First-principles data

CHf2NTa in R3m / SCAN+rVV10 (remark: doubtful: it includes the strain energy of another functional's geometry) / E_form: -1.16 eV atom⁻¹
NiP2Si in P-4m2 / PBEsol / E_form: -0.31 eV atom⁻¹
CaIn2Pt in Cmcm / BLYP (remark: doubtful: it includes the strain energy of another functional's geometry) / E_form: -0.69 eV atom⁻¹
GeNi2Zn2 in P-3m1 / PBEsol / E_form: -0.26 eV atom⁻¹
AlF4Rb in P4/mmm / HSE06 / E_form: -3.50 eV atom⁻¹
CaAgSb in F-43m / PET-OMAD-S (machine-learned potential) / E_form: -0.66 eV atom⁻¹
NbRhAu in I4mm / HSE06 (remark: doubtful: it includes the strain energy of another functional's geometry) / E_form: -0.41 eV atom⁻¹
Be3Cd5S8 in R3m / PET-MAD-S 1.6 (machine-learned potential) / E_form: -0.86 eV atom⁻¹
Pd3Ti2Zn6Zr in Imm2 / TM (remark: doubtful: it includes the strain energy of another functional's geometry) / E_form: -0.42 eV atom⁻¹
CN4Nb3Ta2 in P-6m2 / PBEsol / E_form: -1.14 eV atom⁻¹
In3Al2P3N2 in R3m / PBEsol / E_form: -0.18 eV atom⁻¹
AsGa4N2Sb in Pmm2 / vdW-DF / E_form: -0.09 eV atom⁻¹
Hf2N4WZr in Pmm2 / HSE06 (remark: doubtful: it includes the strain energy of another functional's geometry) / E_form: -1.31 eV atom⁻¹
hexagonal GeO2 / HSE06 / E_form: -1.68 eV atom⁻¹; vs observed: formation enthalpy -554.6 kJ/mol, or -1.916 eV per atom (at 298 K, by fluorine reaction calorimetry)
Si6TiVW in P2 / SCAN (remark: doubtful: it includes the strain energy of another functional's geometry) / E_form: -0.40 eV atom⁻¹
BeCd3SeTe3 in R3m / r²SCAN / E_form: -0.55 eV atom⁻¹
GaMnPd2 in Fm-3m / OFR2 / E_form: -0.47 eV atom⁻¹; vs observed: formation enthalpy -218 kJ/mol, or -0.565 eV/atom (L21)
CaMg3La2 in P4/mmm / r²SCAN / E_form: -0.11 eV atom⁻¹
AgAu2In in P4/mmm / r²SCAN (remark: doubtful: it relaxed to a cell whose proportions differ from the given one's by over 8%) / E_form: -0.14 eV atom⁻¹
In2Ga2S3Te in Cm / SCAN+rVV10 / E_form: -0.60 eV atom⁻¹
HfNScZr2 in P4/mmm / PBEsol / E_form: -0.78 eV atom⁻¹
RbKAuP in P21/m / HSE06 / E_form: -0.50 eV atom⁻¹
L12 Pt3Sn in Pm-3m / BEEF-vdW / E_form: -0.38 eV atom⁻¹; vs observed: formation enthalpy -200 kJ/mol, or -0.52 eV per atom (give or take 0.022, at 298 K, by direct calorimetry)
Ti4RuPd in P4/mmm / LDA / E_form: -0.51 eV atom⁻¹
Cl6FrRbTi in F-43m / HSE06 / E_form: -1.97 eV atom⁻¹
Sb4O4TeS in Cmmm / LDA / E_form: -1.09 eV atom⁻¹
TiW2CN2 in P3m1 / RPA@PBEsol (remark: doubtful: it includes the strain energy of another functional's geometry) / E_form: -0.56 eV atom⁻¹
Mg2CdHg2Te5 in R3m / PET-MAD-S 1.6 (machine-learned potential) / E_form: -0.64 eV atom⁻¹
Ag2I4Zn in P-42m / PET-MAD-S 1.6 (machine-learned potential) / E_form: -0.61 eV atom⁻¹
Br2HfN2Ti in P2/m / LDA (remark: doubtful: it includes the strain energy of another functional's geometry) / E_form: -1.90 eV atom⁻¹
LiInAs in P-3m1 / PBEsol / E_form: -0.41 eV atom⁻¹
Pt2Ru in P-3m1 / LDA / E_form: 0.02 eV atom⁻¹